compound & symmetry & system & theory & result & observed \\
\hline
ordered Cd$_{0.5}$Zn$_{0.5}$O & Cm & - & DFT (PBEsol) & cell parameter a 17.56 Å; b lattice parameter 3.360 Å; c-axis length 5.968 Å; ρ$_{calc}$ 6.275 g/cc; mean nearest-neighbor separation 2.025 Å; lattice angle β of the conventional cell 108.9 degrees & - \\
VTiCN & R3m & -1% uniaxial strain parallel to [0001] & DFT-LDA & cell parameter a 2.933 Å; c-axis length 14.25 Å; ρ$_{calc}$ 5.859 g/cc; mean nearest-neighbor separation 2.055 Å; shortest C–neighbor distance in the first coordination shell 2.034 Å; maximum first-shell C–neighbour separation r$_{max}$ 2.083 Å & - \\
LaNi$_{5}$Sn & P6$_{3}$/mmc & - & DFT (PBE) & cell parameter a 4.942 Å; c-axis length 19.86 Å & a = 4.971, c = 19.99 Å (CeNi5Sn type) \\
VSn$_{3}$S$_{8}$ & P2/m & -1.5% uniaxial strain parallel to [100] & PBE+D3(BJ) & cell parameter a 6.208 Å; b lattice parameter 3.579 Å; c-axis length 11.32 Å; ρ$_{calc}$ 4.380 g/cc; mean nearest-neighbor separation 2.487 Å; shortest S–neighbor distance in the first coordination shell 2.353 Å & - \\
InFeF4 & C2/c & - & PBE+U & cell parameter a 13.42 Å; b lattice parameter 5.193 Å; c-axis length 5.635 Å; lattice angle β of the conventional cell 105.0 degrees & - \\
PtNiGeSi & Pm & - & DFT (PBE) & cell parameter a 5.480 Å; b lattice parameter 3.551 Å; c-axis length 5.999 Å; ρ$_{calc}$ 10.09 g/cc; mean nearest-neighbor separation 2.385 Å; lattice angle β of the conventional cell 90.23 degrees & - \\
CoNiAl$_{2}$ & P4/mmm & under 6 GPa & DFT (PBEsol) & cell parameter a 2.794 Å; c-axis length 5.712 Å; ρ$_{calc}$ 6.389 g/cc; mean nearest-neighbor separation 2.432 Å; shortest Ni–neighbor distance in the first coordination shell 2.450 Å; maximum first-shell Ni–neighbour separation r$_{max}$ 2.450 Å & - \\
Ti2HfMoC4 & P2/m & - & DFT (PBE) & cell parameter a 5.398 Å; b lattice parameter 3.122 Å; c-axis length 5.416 Å; ρ$_{calc}$ 8.060 g/cc; mean nearest-neighbor separation 2.185 Å; lattice angle β of the conventional cell 109.2 degrees & - \\
ScCu$_{2}$ & I4/mmm & (001) in-plane biaxial strain of +1.6% & DFT (PBE) & cell parameter a 3.367 Å; c-axis length 8.256 Å; ρ$_{calc}$ 6.104 g/cc; mean nearest-neighbor separation 2.719 Å; shortest Sc–neighbor distance in the first coordination shell 2.720 Å; maximum first-shell Sc–neighbour separation r$_{max}$ 2.766 Å & - \\
Sr3HfMn2O9 & P4mm & - & r2SCAN meta-GGA & cell parameter a 3.950 Å; c-axis length 11.59 Å; ρ$_{calc}$ 6.384 g/cc; mean nearest-neighbor separation 2.079 Å; shortest Sr–neighbor distance in the first coordination shell 2.684 Å; maximum first-shell Sr–neighbour separation r$_{max}$ 2.886 Å & - \\
Pb$_{6}$S$_{5}$Se & P-3m1 & (0001) in-plane biaxial strain of -2.4% & DFT (PBE) & cell parameter a 4.167 Å; c-axis length 21.42 Å; ρ$_{calc}$ 7.643 g/cc; mean nearest-neighbor separation 2.989 Å; shortest S–neighbor distance in the first coordination shell 2.980 Å; maximum first-shell S–neighbour separation r$_{max}$ 2.984 Å & - \\
NiPt$_{3}$Si$_{4}$ & Pm & (001) in-plane biaxial strain of -1.2% & DFT (PBE) & cell parameter a 5.437 Å; b lattice parameter 3.528 Å; c-axis length 6.017 Å; ρ$_{calc}$ 10.88 g/cc; mean nearest-neighbor separation 2.388 Å; shortest Ni–neighbor distance in the first coordination shell 2.360 Å & - \\
MgZnO2 & P-3m1 & - & DFT (PBEsol) & cell parameter a 3.001 Å; c-axis length 14.69 Å; ρ$_{calc}$ 5.291 g/cc; mean nearest-neighbor separation 2.116 Å & - \\
rammelsbergite (nickel diarsenide) & - & - & DFT (PBEsol) & cell parameter a 4.728 Å; b lattice parameter 5.753 Å; c-axis length 3.527 Å; ρ$_{calc}$ 7.219 g/cc; mean nearest-neighbor separation 2.329 Å; shortest Ni–neighbor distance in the first coordination shell 2.329 Å & a = 4.758, b = 5.795, c = 3.545 Å (diffraction, on the paper's own axes), density 7.091 g/cm³ (rammelsbergite, calculated from cell, X-ray) \\
Zr2S3Te & P3m1 & +1.5% biaxial strain in the (0001) plane & PBE+D3(BJ) & cell parameter a 3.648 Å; c-axis length 12.37 Å; ρ$_{calc}$ 4.733 g/cc; mean nearest-neighbor separation 2.637 Å; shortest S–neighbor distance in the first coordination shell 2.528 Å; maximum first-shell S–neighbour separation r$_{max}$ 2.610 Å & - \\
Sc$_{6}$InN$_{7}$ & R-3m & (0001) in-plane biaxial strain of -1% & DFT (PBEsol) & cell parameter a 3.156 Å; c-axis length 54.61 Å; ρ$_{calc}$ 5.103 g/cc; mean nearest-neighbor separation 2.231 Å; shortest In–neighbor distance in the first coordination shell 2.288 Å; maximum first-shell In–neighbour separation r$_{max}$ 2.288 Å & - \\
Ga$_{5}$AlN$_{6}$ & P3m1 & (0001) in-plane biaxial strain of -1.2% & DFT (PBEsol) & cell parameter a 3.132 Å; c-axis length 15.55 Å; ρ$_{calc}$ 5.777 g/cc; mean nearest-neighbor separation 1.918 Å; shortest N–neighbor distance in the first coordination shell 1.892 Å; maximum first-shell N–neighbour separation r$_{max}$ 1.954 Å & - \\
Fe$_{12}$Pt$_{3}$Pd & I4/mmm & +1% uniaxial strain parallel to [001] & DFT (PBEsol) & cell parameter a 5.157 Å; c-axis length 14.88 Å; ρ$_{calc}$ 11.43 g/cc; mean nearest-neighbor separation 2.578 Å; shortest Fe–neighbor distance in the first coordination shell 2.578 Å; maximum first-shell Fe–neighbour separation r$_{max}$ 2.612 Å & - \\
MnCoFe$_{6}$ & Pmm2 & under 8 GPa & DFT (PBEsol) & cell parameter a 3.834 Å; b lattice parameter 4.844 Å; c-axis length 4.198 Å; ρ$_{calc}$ 9.561 g/cc; mean nearest-neighbor separation 2.370 Å; shortest Mn–neighbor distance in the first coordination shell 2.377 Å & - \\
MgCoGaO$_{4}$ & Imma & - & PBE+U & cell parameter a 5.860 Å; b lattice parameter 5.888 Å; c-axis length 8.318 Å & - \\
Gd$_{2}$Ni$_{4}$Si$_{5}$ & Cmcm & - & PBE+U & cell parameter a 10.34 Å; b lattice parameter 6.258 Å; c-axis length 10.56 Å & - \\
WMoSe4 & - & sheet & DFT (PBE) & cell parameter a 3.319 Å; b lattice parameter 5.750 Å; mean nearest-neighbor separation 2.543 Å; thickness t measured between outermost atomic centres 3.349 Å & - \\
ordered GaP$_{0.625}$As$_{0.375}$ & Pm & (100) in-plane biaxial strain of +1% & DFT (PBE) & cell parameter a 6.796 Å; b lattice parameter 3.983 Å; c-axis length 13.12 Å; ρ$_{calc}$ 4.383 g/cc; mean nearest-neighbor separation 2.409 Å; shortest As–neighbor distance in the first coordination shell 2.460 Å & - \\
A15 vanadium-gallium & - & - & DFT (PBEsol) & cell parameter a 4.724 Å; ρ$_{calc}$ 7.010 g/cc; mean nearest-neighbor separation 2.432 Å & a = 4.818 Å, density 6.64 g/cm³ (x-ray lattice parameters) \\